Task: estimate the r²SCAN result for an In_Zr center in monoclinic ZrO2 (1/16 substitution).
Answer: energy of substitution 8.2 eV

Task: estimate the r²SCAN result for a neutral V_O center (next to 1 Ge and 2 Si) in SiGeO4 [Cmmm] (periodic cell with 24 atoms).
Answer: mean outward displacement of first-shell atoms from the defect site -0.167 Å and largest displacement of a host atom 0.689 Å

Q: What does PBEsol give for a Si_Ge center (site 1 of 2) in ZrTiGe2O8 [P2] (1/4 substitution)?
A: The energy of substitution is -3.0 eV.

Q: What does PBEsol give for the TiAl3N4(100) surface [I4/mmm] (slab thickness = 4.1 Å)?
A: The surface energy per unit area is 1.6 J m⁻².

Q: What does revTPSS give for Co2Ni3Si10 [Immm] (remark: doubtful: it includes the strain energy of another functional's geometry)?
A: The ΔHf is -0.5 eV per atom.

Task: estimate the r²SCAN result for a neutral P_Al center (site 3 of 3) in InAl3P3As [Cm] (periodic cell with 48 atoms).
Answer: mean outward displacement of first-shell atoms from the defect site 0.035 Å and largest displacement of a host atom 0.158 Å

Q: What does r²SCAN give for a neutral V_Cu center (next to 8 Al, 5 Cu and 1 Ni) in Ir2Ni3Cu3Al8 [P4mm] (periodic cell with 32 atoms) (remark: doubtful: the result may have an error that comes from the set-up or the analysis)?
A: The mean outward displacement of first-shell atoms from the defect site is -0.039 Å.

Q: What does PBEsol give for the ZrFe4Si2(001) surface [P4_2/mnm] (slab thickness = 3.7 Å)?
A: The net spin moment is 1.1 μ_B/atom.

Task: estimate the LDA (VWN) result for the WCo3Al2(110) surface [P4/mmm] (slab thickness = 7.7 Å).
Answer: electronic DOS in a window of about ±0.2 eV centered on the Fermi energy 0.858 states/eV per atom

Q: What does r²SCAN+D3(BJ) give for ScBi7O4S8 [I4mm]?
A: The cell volume per atom is 21 Å^3/atom.

Q: What does optB86b-vdW give for KInO2 [R-3m]?
A: The computed largest spacing between adjacent energy levels near the Fermi level is 2.289 eV and the computed HOMO-LUMO energy gap ΔEHL is 2.289 eV.

In experiments on undoped Ba2InSbSe5 (Cmc21), the band gap is 1.92 eV (powder).
Task: estimate the HSE06 result for S substituting for Se (next to 1 In and 2 Sb) in Ba2InSbSe5 [P21] (1 in 20) (remark: doubtful: the cells may differ in a second way, such as a distortion that only some of them made, so their differences needn't come from the stated change).
Answer: computed largest spacing between adjacent energy levels near the Fermi level 1.438 eV and computed HOMO-LUMO energy gap ΔEHL 1.438 eV